Calculations on Mo4Ir5Ge (Cmcm) with r²SCAN yield a calculated band gap E_g of 0.00 eV. With HSE, we obtain for MgSc2S4 (C2/m) a calculated band gap E_g of 1.91 eV. Measurements on MgSc2S4 (Fd-3m) find a band gap of 3.0 eV (powder, 300 K, optical). With G0W0 with spin-orbit coupling, we obtain for LuRhO3 perovskite a calculated band gap E_g of 2.31 eV. In experiments on it, the band gap is 2.2 eV (perovskite, approximate). Calculations on V5SiO12 (P2/m) with r²SCAN+U yield a calculated band gap E_g of 0.78 eV. Calculations on InTiO3 (Cmc2_1) with r²SCAN+U yield a calculated band gap E_g of 1.91 eV. With optB86b-vdW, we obtain for CuGeSbS4 (R3c) a calculated band gap E_g of 1.15 eV. Calculations on Fe6WO12 (R-3) with HSE yield a calculated band gap E_g of 3.19 eV. Calculations on ZrTi2N4 (P4_122) with r²SCAN yield a calculated band gap E_g of 0.63 eV.